Calculations on SrPd3Cu2 (P6/mmm) with BEEF-vdW yield a mean density of states in a window of roughly ±0.4 eV centred on EF of 0.465 states/eV per atom.

Calculations on a neutral S-on-Pb antisite (site 3 of 3) in PbCdS2 (P1) (24-atom cell) with DFT-PBEsol yield a calculated largest eigenvalue gap in the neighborhood of the Fermi level of 0.728 eV and a calculated gap between the highest occupied and lowest unoccupied levels of 0.728 eV.

Calculations on Ti2TaNbC4 (R-3m) with DFT (r2SCAN) yield a mean density of states in a window of roughly ±0.4 eV centred on EF of 0.287 states/eV per atom.

With hybrid DFT (HSE06), we obtain for lead on the tin site in Ca₂SnGeTe₄ (No. 10) (1 in 4) a calculated largest eigenvalue gap in the neighborhood of the Fermi level of 1.650 eV and a calculated gap between the highest occupied and lowest unoccupied levels of 1.650 eV.

With DFT-PBEsol, we obtain for Co₂Ni₃PtSi₆ (No. 6) an atomic volume of 11.7 A^3/atom.

Calculations on an ultrathin sheet of Sb₄STe₅ with hybrid DFT (HSE06) yield an ionization potential of 5.16 eV.

Calculations on Ta5Au (Cmmm) with SevenNet-l3i5 (machine-learned potential) yield a shear modulus (VRH average) of 24.75 GPa, an E_VRH of 71.24 GPa, a highest Γ-point phonon frequency of the simulation cell of 141.7 cm^-1, a polycrystalline Poisson's ratio ν (Hill average) of 0.439, a longitudinal wave velocity of the polycrystalline aggregate of 3.688 km/s and a transverse sound velocity vt of the polycrystalline aggregate of 1.217 km/s.

With MACE-MPA-0 (machine-learned potential), we obtain for a neutral missing boron atom in SrInB₂O₆ (No. 148) (40-atom cell, from the pure elements) a formation enthalpy of 5.92 eV.

Calculations on the (001) face of ZnTe (zinc telluride) (No. 59) (8.6 Å film) with MACE-MPA-0+D3(BJ) (machine-learned potential) yield a surface energy γ of 0.82 J/m^2. When ZnTe (F-43m) is measured, the surface energy is 0.56 J/m² ((110) face, fracture energy, fracture experiments).

With OFR2, we obtain for MgMnAu2 (P4/mmm) a magnetic moment of 1.04 μ_B/atom.

With PET-MAD-S 1.6 (machine-learned potential), we obtain for the (110) face of RuB (ruthenium monoboride) (No. 109) (6.0 Å film) a surface energy γ of 3.15 J/m^2.

Calculations on a neutral nitrogen interstitial in Ti₄SnTe₈ (No. 166) (26-atom cell, from the pure elements) with DFT (LDA) (remark: doubtful: it includes the strain energy of another functional's geometry) yield a formation enthalpy of -1.01 eV.

Calculations on the (100) surface of CsO2Cl (Cmcm) (9.7 Å film) with PET-OMat-S (machine-learned potential) yield a surface energy γ of 0.16 J/m^2.

Calculations on the (11-20) surface of Hf6CN2 (P-31m) (8.3 Å film) with DFT-PBEsol yield a surface energy γ of 2.71 J/m^2.

With hybrid DFT (HSE06), we obtain for LaPtBN (No. 129) (remark: doubtful: it includes the strain energy of another functional's geometry) a ΔEf of -1.21 eV atom⁻¹.

Calculations on KAg2SbSe4 (I-42m) with hybrid DFT (HSE06) yield a calculated band gap of 1.08 eV.

Calculations on a (010)-oriented film of Sc₃RhGaAl₂Sn₂ (about 12 Å thick ({10-10} on the underlying hexagonal axes), with Hf for the outermost Sc) with hybrid DFT (HSE06) yield a mean density of states in a window of roughly ±0.2 eV centred on EF of 0.193 states/eV per atom.

With rVV10, we obtain for iodine on the tellurium site in VSiTe (No. 129) (1 in 8) an energy of substitution of -0.06 eV.

With r²SCAN+SOC, we obtain for AuAg₄Al (No. 65) a mean density of states in a window of roughly ±0.2 eV centred on EF of 0.265 states/eV per atom.

Calculations on aluminum on the iridium site in A15 Cr₃Ir (1 in 8) with optPBE-vdW yield an energy of substitution of -0.16 eV.

Calculations on the (010) surface of CaMg2Ir (Cmcm) (10.2 Å film) with hybrid DFT (HSE06) (remark: doubtful) yield a mean density of states in a window of roughly ±0.2 eV centred on EF of 0.420 states/eV per atom.

With TASK, we obtain for phosphorus on the sulfur site in LiLuS₂ (No. 166) (1 in 14) a total spin magnetic moment of the cell of 0.997 Bohr magnetons and a highest spin magnetic moment among all atomic sites of 0.333 Bohr magnetons.

With DFT (r2SCAN), we obtain for ZnIn₆P₅As₂ (No. 5) (middle pair) a pair association energy (negative favors association) of 0.075 eV.

Calculations on In₂Al₃P₄As (No. 44) with hybrid DFT (HSE06) yield an atomic volume of 22.8 A^3/atom.

Calculations on a neutral missing cadmium atom in Cs₂CdS₂ (No. 72) (50-atom cell) with hybrid DFT (HSE06) yield a calculated largest eigenvalue gap in the neighborhood of the Fermi level of 2.878 eV, a calculated gap between the highest occupied and lowest unoccupied levels of 0.398 eV, a total spin magnetic moment of the cell of 2 Bohr magnetons and a highest spin magnetic moment among all atomic sites of 0.359 Bohr magnetons.

With DFT (LDA), we obtain for NaH (sodium hydride) (No. 225) a ΔEf of -0.30 eV atom⁻¹. Experiment gives NaH (Fm-3m) a formation enthalpy of -56.3 kJ/mol (at 298 K, from a table of selected values).

Calculations on a neutral missing gallium atom (5-fold site) in CaAuZnGa₂ (No. 44) (25-atom cell) with DFT (r2SCAN) yield an average outward displacement of the defect's nearest neighbors of -0.154 angstrom and a maximum atomic displacement in the host lattice of 0.210 angstrom.

With SCAN+rVV10, we obtain for a neutral Li vacancy in Li2UN2 (P-3m1) (30-atom cell, from the pure elements) (remark: doubtful: it includes the strain energy of another functional's geometry) a formation enthalpy of -0.09 eV.

With DFT (r2SCAN), we obtain for strontium on the sodium site in Na₃Ca₃InP₄ (No. 186) (1 in 12) an energy of substitution of -0.01 eV.

Calculations on Pt substituting for Ag in TbAgCu4 (F-43m) (1 in 4) with DFT-PBEsol (remark: doubtful) yield a mean density of states in a window of roughly ±0.4 eV centred on EF of 1.499 states/eV per atom.

Calculations on ScGa₂AlN₄ (No. 40) with hybrid DFT (HSE06) yield an atomic volume of 11.9 A^3/atom.

With DFT-PBEsol, we obtain for Hf substituting for Y in MgYSc4 (P4/mmm) (1 in 4) an energy of substitution of 0.22 eV.